According to PBE, SnGeSi2O8 in Pm (+2% biaxial strain in the (001) plane) has a calculated band-gap energy of 1.93 eV.
Experimentally, Mg0.25Zn0.75O (alloy, wurtzite, P63mc) has a band gap of 3.8 eV (film, 300 K, optical absorption). At the PBEsol level, magnesium zinc oxide (MgZn3O4) in P3m1 (uniaxially strained by -2% along [0001]) shows a calculated band-gap energy of 1.14 eV.
According to PBE, strontium zirconium hafnium oxide (Sr2ZrHfO6) in Pmm2 has a calculated band-gap energy of 3.51 eV.
According to HSE06@PBE, lead cadmium telluride (PbCdTe2) in R3m has a calculated band-gap energy of 1.42 eV.
Experiment gives HfS2 (P-3m1) a band gap of 1.96 eV (indirect). According to HSE06@PBE, HfS2 in P63mc has a calculated band-gap energy of 1.87 eV.
According to HSE06, lead zirconium titanium oxide (Pb2ZrTiO6) in P4mm has a calculated band-gap energy of 3.71 eV.
At the PBE level, GaGeSbTe4 in I-4m2 (on the lattice of ScGeSbTe4) shows a calculated band-gap energy of 0.00 eV.
According to HSE06, Bi4PO4Cl in C2/m has a calculated band-gap energy of 0.90 eV.